Ta₂Ga₉Ca₈CsSi₆TeO₄₂ (C2) by r2SCANh -> density 4.62 g/cm³, energy above competing phases 22 meV/atom
Al₈ZnPt₄Ni₆Ti (I4/mmm) by PBEsol -> bulk modulus 188 GPa
Y₄Hf₆C₈Bi (P2/m) by a learned potential, on a structure that the potential relaxed and DFT didn't -> volume by a learned potential, on a structure that it relaxed and DFT didn't 16.27 Å³ per atom, formation energy by a learned potential, on a structure that it relaxed and DFT didn't -0.865 eV per atom, energy above rivals by a learned potential, on a structure that it relaxed and DFT didn't 69 meV per atom
FeCoSb (I4/m) by r2SCAN -> net moment 1.47 μB/atom
TaUN₃ (Pnma), elements: metals by r2SCAN -> energy of the cheapest swap of two unlike atoms 2.35 eV
Ti₃KN₄ (R3̄m) by r2SCAN -> volume 11.1 Å³/atom
WCu₂Te₄ (P4̄2₁c) by HSE06 -> calculated band gap 0.95 eV
(010)-oriented NiLu surface (Cmcm), non-spin-polarized by r2SCAN -> surface energy 1.13 J/m2
Ni₂ScHo₂ (R3̄) by r2SCAN -> bulk modulus 72 GPa
Al₁₇Au₁₈AgS₃₆ (P3̄m1) by B3LYP (remark: the magnetic order is undecided) -> net moment 0.03 μB/atom
MgAg₃Na₂Te₄ (P3̄m1) by r2SCAN -> energy of formation -0.60 eV/atom
monazite-type lanthanum arsenate (P2₁/c) by HSE06 -> calculated least direct gap 6.51 eV, density 5.53 g/cm³, energy above competing phases -168 meV/atom
SnCoGe (F4̄3m) by r2SCAN -> shear modulus 35 GPa, Young's modulus 97 GPa
TaZnGa2 (I-4m2) by r2SCAN -> volume 15.5 Å³/atom
SnS (tin monosulfide) (P6₃mc) by r2SCAN+rVV10 -> shear modulus 11 GPa, Young's modulus 29 GPa; vs measured: SnS (Pnma): shear modulus = 23.11 GPa (polycrystal, 97% dense, ultrasonic speeds), Young's modulus = 39.6 GPa (ultrasonic pulse echo)
HfSb₂ (hafnium diantimonide) (P4/nmm), (110) facet by r2SCAN+rVV10 -> surface energy 0.82 J/m2
V₃ScO₉ (P1̄) by r2SCAN+U -> volume 11.7 Å³/atom
Rh₂SrB₂ (Fddd) by r2SCAN -> volume 15.1 Å³/atom; vs measured: volume = 15.02 Å³/atom (diffraction)
MnP-type rhodium germanide by revTPSS -> volume 14.7 Å³/atom; vs measured: volume = 15.01 Å³/atom (diffraction)
MgNH₂F (Pmm2) by r2SCAN -> density 1.99 g/cm³, energy above competing phases 74 meV/atom, cohesive energy 3.90 eV/atom
Zn₆Rb₂O₇ (Pnnm) by r2SCAN+rVV10 -> energy of formation -1.62 eV/atom
Co₄ZrB₄ (P4₂/n) by r2SCAN -> density 7.41 g/cm³, energy above competing phases 31 meV/atom, cohesive energy 5.94 eV/atom, states at Fermi level 0.22 per eV per atom
ordered Ta₀.₂₅Nb₀.₇₅N (P6̄) by r2SCAN -> bulk modulus 308 GPa
YBi22MoAs8Se24 (P1) by HSE06 -> calculated band gap 0.78 eV
MgSiB₂O₆ (R3̄) by r2SCAN -> energy of formation -2.78 eV/atom
LiPd2Al (Fm-3m), (331) surface by r2SCAN -> work function 3.95 eV
Hf₅Sc₃N₈ (R3̄m) by r2SCAN -> net moment 0.00 μB/atom
Sn₂₆Pd₂₇Ti₂₅ (R3) by r2SCAN -> shear modulus 45 GPa, Young's modulus 122 GPa
Cr₇YCa₇SiO₃₂ (I222) by r2SCAN+U -> shear modulus 33 GPa, Young's modulus 88 GPa
ScNiO₃ (P2₁/c) by r2SCAN -> largest atomic moment 1.35 μB, magnetisation 0.24 T, lead of parallel spins over the best other order 15 meV per magnetic atom
InClF₂ (P3₂21) by r2SCAN+rVV10 -> density 4.60 g/cm³, energy above competing phases 55 meV/atom, cohesive energy 3.73 eV/atom
Nb3Co3CuInSn2 (Imm2) by r2SCAN -> density 8.86 g/cm³, energy above competing phases 83 meV/atom, cohesive energy 4.77 eV/atom